DFT results

ordered Zr₀.₇₅Ti₀.₂₅N [Pm3̄m], neutral missing Ti atom, cell size N_atoms = 32
functional: GGA-PBEsol
DOS near E_F (about ±0.4 eV): 0.360 states/eV per atom

Ge₂O₆Ti [C2], (001)-oriented surface, 5.8 Å slab
functional: r²SCAN
CBM depth below vacuum: 4.8 eV

HfNi4AsP [Cmmm]
functional: revTPSS
remark: doubtful: it includes the strain energy of another functional's geometry
E_mix (ref. HfNi₄As₂ and HfNi₄P₂, both P42/mnm): 6.641 meV atom⁻¹

CdIn₄MgO₈ [F4̄3m], neutral antisite Mg on the In sublattice, cell size N_atoms = 28
functional: GGA-PBEsol
net spin magnetic moment per cell: 0.999 μB
highest spin moment of any atom: 0.136 μB

CoCuSn₂ [P3̄m1]
functional: GGA-PBEsol
DOS near E_F (about ±0.4 eV): 0.642 states/eV per atom
polycrystalline shear modulus in the Voigt-Reuss-Hill approximation: 47.13 GPa
modulus of elasticity (Hill average): 124.3 GPa
C11: 160.8 GPa
C12: 97.55 GPa
C13: 81.73 GPa

S₇SeSn₃Ti [P3m1]
functional: LDA
calculated E_gap (HOMO-LUMO): 0.023 eV

hexagonal Cl₃La, (0001)-oriented surface, 6.6 Å slab
functional: HSE06@PBE
calculated E_gap: 6.5 eV
measured: bulk Cl3La (P63/m): band gap = 7.0 eV

ordered Ge₀.₅Si₂.₅N₄ [Pm], neutral missing N atom (site 6 of 8), 28-atom cell, chemical potentials of the pure elements
functional: RPBE
remark: doubtful: it includes the strain energy of another functional's geometry
energy of formation: 5.1 eV

HfZr2TiO8 [Cmm2], neutral O vacancy (site 4 of 4), 24-atom cell
functional: GGA-PBE
average displacement of first-nearest-neighbor atoms away from the defect site: -0.054 Å
maximum change in position of a host atom: 0.194 Å

B2 CoFe [Pm3̄m], (110)-oriented surface, 9.9 Å slab
functional: GGA-PBE
magnetic moment: 2.2 Bohr magnetons per atom

chalcopyrite AgGaSe₂, (110)-oriented surface, 4.2 Å slab
functional: LDA
remark: doubtful: it includes the strain energy of another functional's geometry
surface energy γ: 0.4 J m⁻²

cubic diamond (C), (110)-oriented surface, 18.9 Å film with H-terminated surfaces
functional: PBE+D3
E_vac − E_VBM: 2.9 eV